Bi2RuAlO6 in Fm-3m, no. 225, at 8 GPa
functional: r²SCAN
remark: doubtful
maximum local spin moment: 0.849 Bohr magnetons

manganese metagermanate ilmenite, -3.6% uniaxial strain along [0001]
functional: r²SCAN
maximum local spin moment: 4.501 Bohr magnetons
uniaxial stress (+ tensile, − compressive): -7.725 GPa
expt.: MnGeO3 (R-3): ordered moment = 4.6 μB (for Mn, at 4.2 K, by neutron diffraction, on a powder)